Calculated properties

Task: estimate the mBEEF result for SbInO3 (Pna21).
Answer: V/N 14.0 Å³/atom

Q: What does AM05 give for Hf2Mn3Ir (R-3m) (-3% biaxial strain in the (11-20) plane) (remark: not the ground state)?
A: The density of states within about 0.2 eV of the Fermi energy is 0.915 states/eV per atom, the spin polarisation near the Fermi level is 19.32 % and the largest single-site spin moment (m_max) is 1.828 Bohr magnetons.

Measurements on unstrained BeTe (zincblende, F-43m) find a band gap of 2.7 eV.
Q: What does HSE06 give for the beryllium telluride BeTe (F-43m, cubic) (ε_biax = +0.5% in the (111) plane)?
A: The calculated electronic band gap is 2.69 eV.

Q: What does rSCAN give for the Ta-Au-Mg compound Ta2AuMg (P4/mmm, tetragonal)?
A: The V/N is 18.0 Å³/atom.

Task: estimate the LDA result for Al5C3N (P63mc, hexagonal) (ε_biax = -1% in the (0001) plane).
Answer: energy difference ΔE with respect to the unstrained lattice 3.439 meV per atom and mean biaxial stress (tension positive) -4.777 GPa

Task: estimate the LDA result for ZrTeHBr (R3m).
Answer: formation energy from the elements -1.26 eV per atom

Q: What does PBEsol give for ZrSn2GeO8 (I-4, tetragonal)?
A: The conduction-band effective mass is 0.28 m_0.

Q: What does GW (G0W0 from r2SCAN) give for K2Na2SiO4 (C2/m, monoclinic)?
A: The calculated electronic band gap is 2.00 eV.

Task: estimate the r2SCAN result for SrCaLi2P2 (P-3m1).
Answer: theoretical density 2.733 g/cm^3, avg. NN distance rNN 2.699 Å, unit-cell edge length a 4.317 Å, c-axis lattice parameter 7.661 Å and ⟨d⟩ from the Li site to its 3 NNs 2.497 Å

Task: estimate the PBEsol result for the tantalum titanium carbide TaTi2C3 (P-6m2, hexagonal).
Answer: density of states within about 0.4 eV of the Fermi energy 0.512 states/eV per atom

Q: What does r2SCAN+D3(BJ) give for Ca4AsS2Cl (I4/mmm)?
A: The formation energy from the elements is -2.25 eV per atom.

Task: estimate the HSE06 result for Ti2V2GeSi (P4mm, tetragonal).
Answer: formation energy from the elements -0.74 eV per atom